First-principles data

When PF3 (phosphorus(III) fluoride) (Ama2, no. 40) is calculated with optB88-vdW, the calculated minimum vertical band gap is 5.847 eV.
We ran CAM-B3LYP on IF5 (Cmc21) (at 1 GPa) and found that its calculated minimum vertical band gap is 9.561 eV.
When C12H14Ru (P212121) is calculated with HISS, the calculated minimum vertical band gap is 4.429 eV.
We ran evGW0@r²SCAN on ordered In0.5Al0.5As (P3m1, no. 156) and found that its calculated minimum vertical band gap is 1.552 eV.
When CsNa3S2 (P-4m2) is calculated with DD-r²SCANH, the calculated minimum vertical band gap is 4.144 eV.
We ran HSE12s on Ga3N2P (R32, no. 155) and found that its calculated minimum vertical band gap is 3.039 eV.
When Al3Ga3S6TeSe2 (Cm) (+2% biaxial strain in the (001) plane) is calculated with HSE06, the calculated minimum vertical band gap is 1.690 eV, the hole effective mass (harmonic mean over directions) is 0.822 m_e, the ΔE vs. the undeformed cell is 4.368 meV atom⁻¹ and the average of the two in-plane principal stresses (tension taken as positive) is 1.529 GPa.
When WS2 (single layer, P63/mmc) is measured, the hole mass is 0.4 m_e (monolayer, film, 110 K, ARPES). When unstrained WS2 (3R, R3m) is measured, the smallest direct gap is 2.06 eV (77 K, A exciton transition energy, exciton binding not added). We ran HSE06+D3 on rhombohedral tungsten(IV) sulfide (under +4.5% shear between [1-100] and [11-20]) and found that its calculated minimum vertical band gap is 2.410 eV, its hole effective mass (harmonic mean over directions) is 0.651 m_e, its ΔE vs. the undeformed cell is 11.53 meV atom⁻¹ and its shear stress τ is 4.641 GPa.
When SiCl3 (R-3, no. 148) is calculated with DD-r²SCANH, the calculated minimum vertical band gap is 8.731 eV.
We ran SOGGA on Ag2AsOF5 (Imm2) and found that its calculated minimum vertical band gap is 1.202 eV.
When BaAgBiTe3 (P21/m) is calculated with HSE06, the calculated minimum vertical band gap is 1.371 eV.
When CdAl2O4 (cadmium aluminum oxide) (R3m, no. 160) is calculated with HSE06, the calculated minimum vertical band gap is 3.800 eV.